Computed values

* titanium iron oxide TiFe3O6 (R3): PW91 magnetic moment per atom 1.00 μ_B/atom
* Ta2VC3 (P-3m1), -1.6% uniaxial strain along [0001]: PBE V/N 10.5 Å³ per atom
* PZT 50/50 (Pb2ZrTiO6) (Fm-3m): PBE (remark: doubtful) me* 0.78 m_e
* cubic cadmium(II) fluoride, biaxially strained by -2.4% in the (001) plane: PBE V/N 13.4 Å³ per atom [experiment: unstrained CdF2 (Fm-3m): volume = 13.03 Å³/atom (diffraction)]
* magnesium cobalt oxide MgCoO2 (Ama2): PBE calculated energy gap 0.40 eV
* Ni3Zn3GaSb (Amm2), at 12 GPa: LDA density of states N(E) averaged over approximately EF ± 0.2 eV 0.362 states/eV per atom
* molybdenum niobium chromium nitride MoNbCrN3 (Imm2): SevenNet-0 (machine-learned potential) formation energy from the elements -0.55 eV per atom
* gallium aluminum arsenide Ga2AlAs3 (Imm2), biaxially strained by +4.5% in the (001) plane: PBEsol longest Al bond length in the first coordination shell 2.498 Å, out-of-plane strain ε⊥ for the (001) orientation -4.557 %
* In2CS (R3m): PBE V/N 21.4 Å³ per atom
* AlGaSb2 (P3m1): PBEsol lattice parameter a 4.329 Å, lattice parameter c 7.131 Å, crystallographic density Dx 4.881 g/cm^3, mean nearest-neighbour distance 2.655 Å
* HfTi3O8 (Immm): HSE06 calculated Eg^dir 3.727 eV
* rhombohedral BiAlO3: PBEsol crystallographic density Dx 8.573 g/cm^3, mean nearest-neighbour distance 1.974 Å, lattice parameter a 5.363 Å, lattice parameter c 13.25 Å, Al-site bond length averaged over the 6 nearest neighbours 1.923 Å [experiment: density = 8.201 g/cm³ (perovskite, from unit-cell volume), a = 5.375, c = 13.393 Å (trigonal)]
* ordered CdSe0.5Te0.5 (R-3m), +2.4% [0001] uniaxial strain, lateral dimensions fixed: revPBE+D3(BJ) density of states N(E) averaged over approximately EF ± 0.2 eV 0.286 states/eV per atom, average band velocity magnitude at EF 4.778 10⁵ m/s, strain energy Es 4.032 meV/atom, applied uniaxial stress (σ > 0 for tension) 2.171 GPa
* GeSb2S4 (R-3m), biaxially strained by -1% in the (0001) plane: r2SCAN+rVV10 V/N 22.3 Å³ per atom
* Ru2PtNiSi4 (Pm): SevenNet-0 (machine-learned potential) V/N 13.8 Å³ per atom
* Ru-Cu-Al compound Ru2Cu5Al5 (R3), biaxially strained by -2% in the (0001) plane: PET-OMat-S (machine-learned potential) V/N 13.2 Å³ per atom